First-principles data

NiFeP [P-62m], under +1.8% shear between [11-20] and [0001] | r2SCAN+rVV10 | net magnetization: 0.72 μB per atom
LaSi2TaO8 [I-4m2] | GW (G0W0@r2SCAN) | theoretical VBM–CBM gap: 4.88 eV
Sn2Ge3C [Imm2] | DFT (LDA) (remark: without LO-TO splitting) | top zone-centre optical mode: 641 cm⁻¹
Rh4Zr4Zn3Mg [I4mm] | DFT-PBEsol | bulk modulus B0: 138 GPa
ThTeF2 [Pmmn] | DFT-HSE06 | lowest ω_opt(Γ) (< 0 if imaginary): 63.63 cm⁻¹
YAg2Sr [Fm-3m] | DFT-HSE06 (remark: without LO-TO splitting) | top zone-centre optical mode: 143 cm⁻¹
MoCaN2 [P6_3/mmc] | DFT-r2SCAN | lowest ω_opt(Γ) (< 0 if imaginary): 117.8 cm⁻¹
MgHgCd2S4 [Pmm2] | DFT-PBEsol | lowest ω_opt(Γ) (< 0 if imaginary): 32.06 cm⁻¹
Ba3SSe2 [P-3m1] | DFT-PBEsol | theoretical VBM–CBM gap: 1.86 eV
Zr3SiS [Cmcm] | DFT-PBEsol | D(E) averaged from about 0.2 eV below to about 0.2 eV above EF: 0.537 states/eV per atom | GH: 62.93 GPa | Hill Young's modulus EH: 164.2 GPa | Hill-averaged Poisson ratio: 0.305 | longitudinal wave velocity of the polycrystalline aggregate: 6.168 km/s | isotropic aggregate VS: 3.267 km/s
Al2PbMn [I4/mmm] | DFT-PBEsol | bulk modulus B0: 64 GPa
KRbIn2As2O [Cm], +0.75% shear strain between [010] and [100] | DFT-r2SCAN (remark: without LO-TO splitting) | top zone-centre optical mode: 583 cm⁻¹
copper(I) tetracyanoborate [P-43m], biaxially strained by -2.4% in the (001) plane, cell otherwise fixed | r2SCAN+D4 | mean high-frequency relative permittivity: 3.253 | long-wavelength index of refraction (isotropic average): 1.804 | optical anisotropy Δn (ne − no): 0.018
SrAg [R-3m] | DFT-r2SCAN | ΔHf: -0.22 eV/atom
Ag5Eu [F-43m] | DFT (LDA) | D(E) averaged from about 0.2 eV below to about 0.2 eV above EF: 0.805 states/eV per atom | spin polarisation near the Fermi level: 43.02 % | highest spin moment of any atom: 6.684 Bohr magnetons
Co3Ru3MoTi [P-4m2] | DFT-r2SCAN | ab-plane electron-phonon resistivity at 300 K: 17.05 μΩ·cm | ρph(300 K) along c: 29.46 μΩ·cm | electron-phonon coupling strength λ: 0.465 | electron mean free path (EMFP) at 300 K: 4.738 nm
CuYTe2 [P2/m] | DFT-PBEsol | lowest ω_opt(Γ) (< 0 if imaginary): 54.69 cm⁻¹
Ge2Si3C2 [R3m], 4 GPa | DFT-HSE06 | average volume per atom: 14.4 Å³/atom
In2Al3As5 [R-3m] | DFT (LDA) (remark: doubtful: it includes the strain energy of another functional's geometry) | ΔHf: -0.17 eV/atom
InScN2 [P3m1], 8 GPa | DFT-PBEsol (remark: without LO-TO splitting) | top zone-centre optical mode: 572 cm⁻¹
Sc3Ru2Al [P4/mmm] | DFT-HSE06 | D(E) averaged from about 0.2 eV below to about 0.2 eV above EF: 0.367 states/eV per atom
Cr6N [P-31m], on the lattice of Cr6O | r2SCAN+rVV10 | theoretical VBM–CBM gap: 0.00 eV
RuMoVTa [F-43m] | DFT-PBEsol | Drude plasma energy ħω_p averaged over directions: 3.553 eV | ⟨ρλ⟩ (orientational average): 18.12 10⁻¹⁶ Ω m² | Hill-averaged Poisson ratio: 0.302 | longitudinal wave velocity of the polycrystalline aggregate: 5.886 km/s | isotropic aggregate VS: 3.134 km/s | Debye temperature from elastic constants: 425.4 K
Co2WTa3 [Fmm2], under biaxial strain of -0.75% in the (001) plane | DFT-r2SCAN | maximum distance from W to its first-shell neighbors: 3.214 angstrom | out-of-plane strain normal to (001): 0.815 %
AlGa4P4Sb [Imm2], under biaxial strain of -2% in the (001) plane | DFT-r2SCAN | theoretical smallest direct gap: 1.002 eV
BiMgBaF [P4/nmm] | PBE0 | theoretical VBM–CBM gap: 2.23 eV [experiment: band gap = 0.9 eV (LaOAgS-type (1111) tetragonal, powder, diffuse reflectance)]
InEr3O [Pm-3m], with the lattice vectors of Sc3InO | DFT-HSE06 | net magnetization: 1.84 μB per atom
Ti3La4O12 [R-3], biaxially strained by +2.4% in the (11-20) plane, cell otherwise fixed | HISS | theoretical smallest direct gap: 5.290 eV [experiment: unstrained Ti3La4O12 (R-3): band gap = 3.95 eV (powder, diffuse reflectance onset)]
Nb3Rh [Pm-3n] | DFT-r2SCAN | D(E) averaged from about 0.2 eV below to about 0.2 eV above EF: 0.637 states/eV per atom | GH: 94.28 GPa | Hill Young's modulus EH: 246.6 GPa | C11: 404.2 GPa | C12: 119.2 GPa | C44: 71.08 GPa
scandium niobate [C2/m] | MACE-MPA-0 (machine-learned potential) (remark: without LO-TO splitting) | top zone-centre optical mode: 838 cm⁻¹
delta-Al3Pd2 | DFT (LDA) (remark: without LO-TO splitting) | top zone-centre optical mode: 344 cm⁻¹
HfSi2GeS8 [Cmm2] | MACE-MPA-0 (machine-learned potential) | lowest ω_opt(Γ) (< 0 if imaginary): -166.9 cm⁻¹